Calculated properties

Calculations on CsYSeTe (space group R3m) with PET-MAD-S 1.6 (machine-learned potential) yield a wavenumber of the lowest-lying optical phonon at the Brillouin zone centre (negative if imaginary) of 54.12 1/cm, a lattice thermal conductivity at 300 K, averaged over x, y and z of 1.921 W/m-K, a lattice thermal conductivity κ_⊥ (normal to c) at 300 K of 2.309 W/m-K, a lattice thermal conductivity κ_L along c at 300 K of 1.144 W/m-K and a mean κ_lat of the monoisotopic crystal at T = 300 K of 1.929 W/m-K.
Calculations on KLiNaSe₄V (space group I4̄, #82) with DFT-PBEsol (remark: without LO-TO splitting) yield a maximum zone-center phonon frequency (no LO-TO splitting) of 364 1/cm.
Calculations on LiPt₂Zn₃Zr₃ (space group P6̄2m, #189) with PET-OMAD-S (machine-learned potential) (remark: without LO-TO splitting) yield a maximum zone-center phonon frequency (no LO-TO splitting) of 445 1/cm.
With DFT-PBEsol, we obtain for In3AlAs4 (space group R3m) a volume per atom of 27 Å³ per atom.
With DFT (LDA), we obtain for AlInTe₂ (space group Cm, #8) a calculated energy band gap of 0.3 eV.
Calculations on CrMgO₆Sr₂ (space group I4/m, #87) with DFT-PBEsol yield a bulk modulus B_0 of 144 GPa.
With DFT-r2SCAN, we obtain for Mg₂O₇V₂ (space group P1̄, #2) (+1.6% uniaxial strain along [100]) a static dielectric constant κ of 12. In experiments on unstrained Mg2O7V2 (P-1), the static permittivity is 10.5 (polycrystal, microwave dielectric measurement).
With GFN1-xTB (tight binding), we obtain for Ge₃PbSi₃Sn (space group Pm, #6) (-0.8% biaxial strain in the (001) plane) (remark: without LO-TO splitting) a maximum zone-center phonon frequency (no LO-TO splitting) of 331 1/cm.
Calculations on hcp Cd (at 1.5 GPa) with DFT-PBEsol yield an in-plane ρ_0 × λ (⊥ c) of 12.44 10⁻¹⁶ Ω m² and an out-of-plane (c-axis) ρλ product of 10.98 10⁻¹⁶ Ω m².
With DFT-HSE06, we obtain for HfOSTi (space group P6₃mc, #186) a density of electronic states g(E) within roughly 0.2 eV on either side of the Fermi level of 0.314 states/eV per atom.
With PET-OMAD-S (machine-learned potential), we obtain for K₂SSb₂Se₃ (space group P1, #1) a bulk modulus B_0 of 16 GPa.
Calculations on MgPt₂Sc₃ (space group P4/mmm, #123) with DFT-PBEsol yield an in-plane ρ_0 × λ (⊥ c) of 9.916 10⁻¹⁶ Ω m², an out-of-plane (c-axis) ρλ product of 34.31 10⁻¹⁶ Ω m², a Poisson's ratio (Hill) of 0.303, a v_L (polycrystal) of 4.223 km s⁻¹, a v_t (polycrystal) of 2.247 km s⁻¹ and a Debye temperature derived from elastic moduli of 281.2 K.
With DFT (LDA), we obtain for GaInSb₂ (space group P3m1, #156) a volume per atom of 31 Å³ per atom.
Calculations on Cd₃S₄Zn (space group P6₃mc, #186) with DFT-HSE06 (remark: doubtful: it includes the strain energy of another functional's geometry) yield an E_mix (ref. CdS and ZnS, both P63mc) of 6.789 meV/atom.
With r2SCAN+rVV10, we obtain for MgCd3HgO5 (space group P1) a formation energy per atom of -1.3 eV atom⁻¹.
Calculations on TiGeO4 (space group Cmmm) with DFT-r2SCAN yield an energy difference ΔE with respect to the I4̄m2 phase of -43.05 meV/atom.
Calculations on AgAl₅Ti₂ (space group Amm2, #38) with DFT-HSE06 yield a calculated energy band gap of 0.0 eV.
With DFT-PBEsol, we obtain for GePt₄Si (space group Imma, #74) a density of electronic states g(E) within roughly 0.4 eV on either side of the Fermi level of 0.249 states/eV per atom.
With HSE12, we obtain for CrTa₂V₂W (space group P4mm, #99) a calculated energy band gap of 0.0 eV.
Calculations on C₄SiTaTi₂ (space group P3m1, #156) (-1.6% uniaxial strain along [0001]) with DFT-PBEsol yield a calculated energy band gap of 0.0 eV.
Calculations on GdO₂Sc (space group R3̄m, #166) (at 12 GPa) with DFT-PBEsol yield an a-axis lattice constant of 3.465 Å, a lattice constant c of 17.94 Å, a crystal density of 6.254 g cm⁻³ and an avg. NN distance r_NN of 2.027 Å.
Calculations on As₄Te₃ (space group R3̄m, #166) with HSEsol yield a volume per atom of 25 Å³ per atom.
Calculations on Au₂MgY (space group Fm3̄m, #225) with LAK yield a density of electronic states g(E) within roughly 0.2 eV on either side of the Fermi level of 0.498 states/eV per atom and a ⟨v_F⟩ of 7.842 10⁵ m/s.
Calculations on CaCl₆LaNa (space group P3, #143) with DFT-r2SCAN yield a crystal density of 3.223 g cm⁻³, an avg. NN distance r_NN of 2.875 Å, an a-axis lattice constant of 7.501 Å, a lattice constant c of 4.386 Å and an average Cl-site bond length (12 nearest neighbors) of 3.263 Å.